Crystal; Space group; Case; Method; Remark; Result; experiment
monoclinic magnesium antimonate (MgSb2O6); #12; -; HSE06; -; calculated band-gap energy 3.04 eV; MgSb2O6 (P42/mnm): optical gap = 4.3 eV (powder, optical)
Si5Ge4Sn; Imm2; -; HSE06; -; "cell parameter a 3.981 angstrom; unit-cell edge length b 3.986 angstrom; c-axis lattice parameter 28.24 angstrom; density 4.074 g/cm³; average nearest-neighbor distance ⟨dNN⟩ 2.421 angstrom; smallest first-neighbour distance of silicon 2.380 angstrom"; -
Y2ZrIr3; P4/mmm; -; PBEsol; -; volume 18.7 Å3/atom; -
tetragonal ScTa2Ga4; #139; -; rev-vdW-DF2; -; density of states within about 0.2 eV of the Fermi energy 0.395 states/eV per atom; -
orthorhombic USSe; #62; uniaxial [100] strain of +1.5%, laterally clamped; rVV10; -; "density of states within about 0.4 eV of the Fermi energy 1.399 states/eV per atom; spin polarization ratio near the Fermi energy 97.04 %; maximum local spin moment 1.927 μ_B"; -
monoclinic PdPtIn3; #10; -; r²SCAN; -; formation energy from the elements -0.57 eV atom⁻¹; -
rhombohedral PbAl2ZrO6; #155; -; SevenNet-l3i5+D3(BJ) (machine-learned potential); without LO-TO splitting; highest phonon wavenumber at q = 0 (without LO–TO splitting) 762 cm⁻¹; -
Mo5Ir; Amm2; -; PBEsol; -; volume 15.2 Å3/atom; -
orthorhombic TaMo7; #71; -; EAM (force field); without LO-TO splitting; highest phonon wavenumber at q = 0 (without LO–TO splitting) 277 cm⁻¹; -
tetragonal Pb2HfTiO6; #123; -; MACE-MPA-0 (machine-learned potential); -; volume 13.5 Å3/atom; -
monoclinic FeAu3Cu; #15; -; HSE06; -; "density of states within about 0.2 eV of the Fermi energy 0.300 states/eV per atom; spin polarization ratio near the Fermi energy -25.57 %; maximum local spin moment 3.491 μ_B"; -
baddeleyite (zirconia); -; sheared by +1.5% between the [010] and [100] axes; HSE06; doubtful; harmonic mean of the directional hole effective masses 2.463 m_e; -
rhombohedral Ni2AuAl4; #166; -; r²SCAN; -; formation energy from the elements -0.39 eV atom⁻¹; -
La3BiSe2; P-3m1; at 1 GPa; vdW-DF2; -; density of states within about 0.2 eV of the Fermi energy 0.653 states/eV per atom; -
Mn5Ga2Si; I4/mmm; -; PBEsol+DMFT; -; "largest screened d-shell local moment in the paramagnetic phase 1.974 μ_B; max. instantaneous d moment 2.640 μ_B"; -
orthorhombic HfVNi4Si4; #65; -; SCAN; -; calculated band-gap energy 0.00 eV; -
monoclinic Au8InSn2; #12; under biaxial strain of -2.25% in the (001) plane; r²SCAN; -; density of states within about 0.4 eV of the Fermi energy 0.323 states/eV per atom; -
rhombohedral HgGa4P4Te; #160; -; AM05; doubtful: it includes the strain energy of another functional's geometry; formation energy from the elements -0.27 eV atom⁻¹; -
monoclinic K2Na2CuPdS4; #8; -; r²SCAN; -; volume 22.2 Å3/atom; -
rhombohedral LiLa2FeO6; #148; -; mBJ; not the ground state; magnetization M 0.30 μB/atom; -
monoclinic Ag7Ga3; #12; -; r²SCAN; -; "density 9.476 g/cm³; average nearest-neighbor distance ⟨dNN⟩ 2.802 angstrom; cell parameter a 14.53 angstrom; unit-cell edge length b 4.138 angstrom; c-axis lattice parameter 5.726 angstrom; β (conventional cell) 101.0 degrees"; -
rhombohedral Ca4Pt4Si3Ge; #146; -; r²SCAN; -; volume 21.6 Å3/atom; -
orthorhombic MgLu3Rh3Cu2; #38; ε_biax = +1.6% in the (001) plane, all other strains zero; r²SCAN; -; "average nearest-neighbor distance ⟨dNN⟩ 2.683 angstrom; smallest first-neighbour distance of rhodium 2.593 angstrom; d_max from Rh to its first coordination shell 2.933 angstrom"; -
tetragonal AuCuSb2O2Se2; #115; -; sX-LDA; -; calculated direct gap Eg,dir 1.040 eV; -